Simulation summary

We ran r²SCAN on orthorhombic HfZrH in Cmme and found that its volume is 16.4 Å3/atom.

When defect chalcopyrite cadmium thioaluminate in I-4 is calculated with r²SCAN, the volume is 22.7 Å3/atom. When it is measured, the volume is 22.82 Å³/atom (diffraction).

We ran r²SCAN on rhombohedral HfTi₂S₆ in R-3 and found that its volume is 21.3 Å3/atom.

We ran r²SCAN on monoclinic HfTaNiP in P2₁/m and found that its volume is 15.1 Å3/atom.

We ran r²SCAN on cubic Cs₂KTlF₆ in Fm-3m and found that its volume is 20.7 Å3/atom.

We ran GGA-PBEsol on Ac2RuZn in Amm2 and found that its volume is 26.7 Å3/atom.

We ran r²SCAN on BaSi2 in P4332 and found that its volume is 25.5 Å3/atom. When BaSi2 (P-3m1) is measured, the volume is 25.20 Å³/atom (diffraction).

When tetragonal LiTi₂Zn₂Al in P4/mmm is calculated with r²SCAN, the volume is 15.2 Å3/atom.

When hexagonal gallium oxide in P6₃/mmc is calculated with r²SCAN, the volume is 10.2 Å3/atom. When Ga2O3 (C2/m) is measured, the volume is 10.44 Å³/atom (273 K, diffraction).

We ran r2SCAN+rVV10 on rhombohedral La₂IrAs in R-3m and found that its volume is 27.4 Å3/atom.

We ran r²SCAN on SrPbBr2F2 in P4mm and found that its volume is 22.2 Å3/atom.

We ran r²SCAN on monoclinic barium thiocyanate in C2/m and found that its volume is 22.6 Å3/atom. In experiments on Ba(SCN)2 (C2/c), the volume is 21.29 Å³/atom (diffraction).